formula  space group  case  expt.  method  remark  result
B2S6ScY  R-3  -  -  r2SCAN meta-GGA  -  hole mass (harmonic mean over directions) 0.645 m_e
HfSe6Zr2  P-3m1  -  -  r2SCAN meta-GGA  doubtful: it includes the strain energy of another functional's geometry  formation energy -1.17 eV per atom
CdHgSSe  P3m1  -  -  r2SCAN meta-GGA  -  calculated smallest direct gap 0.217 eV
Al3In3N2Sb4  P3m1  -  -  GGA-PBEsol  -  formation energy 0.04 eV per atom
brownmillerite In2O5Sr2  Ima2  uniaxial [100] strain of +1.6%  In2O5Sr2 (Ima2): a = 15.84, b = 6.049, c = 5.81 Å (diffraction, on the paper's own axes)  r2SCAN meta-GGA  -  lattice constant a 16.14 Å; lattice constant b 6.042 Å; lattice constant c 5.821 Å; density 5.672 g/cm³; mean distance to the nearest neighbour 2.170 Å; shortest distance from Sr to its first shell of neighbours 2.498 Å
rock-salt InN  Fm-3m  -  -  rSCAN  -  shear modulus (Hill average) 109.2 GPa; Young's modulus (Hill average) 274.1 GPa; elastic constant C11 291.9 GPa; elastic constant C12 134.0 GPa; elastic constant C44 135.6 GPa
Cd3S5SeZn3  P3m1  -  -  HSE06@PBE  -  calculated smallest direct gap 2.219 eV
ruthenium monosilicide (RuSi)  Fm-3m  -  RuSi (P213): band gap 0.26 eV (electrical transport)  AM05  -  calculated band gap 0.00 eV
ordered Ga0.5Al0.5Sb  Pmn21  -  -  GGA-PBE  -  bulk modulus 47 GPa
GeIn8O16Si  P-1  -  -  MACE-MPA-0+D3(BJ) (machine-learned potential)  -  formation energy -1.80 eV per atom
AgAlLi4Sn2  C2/m  -  -  revPBE  -  formation energy -0.23 eV per atom
hexagonal gadolinium sesquioxide  -  -  Gd2O3 (Ia-3): band gap 5.4 eV (at an unstated temperature)  DFT-LDA  -  calculated band gap 2.78 eV
WMoS2Se2  Cm  -0.8% uniaxial strain along [010]  -  PBE+D3(BJ)  -  static dielectric constant 13.3
Au3Ba2O7Sc  Pmmm  P = 8 GPa  -  GGA-PBE  -  volume 15.0 Å³ per atom
Ba2TiRuO6  C2/m  -  -  MACE-MPA-0 (machine-learned potential)  -  formation energy -2.36 eV per atom
GeHf3O8  Pmm2  P = 6 GPa  -  GGA-PBEsol  -  longest distance from Ge to its first shell of neighbours 1.934 Å; change in volume -3.112 %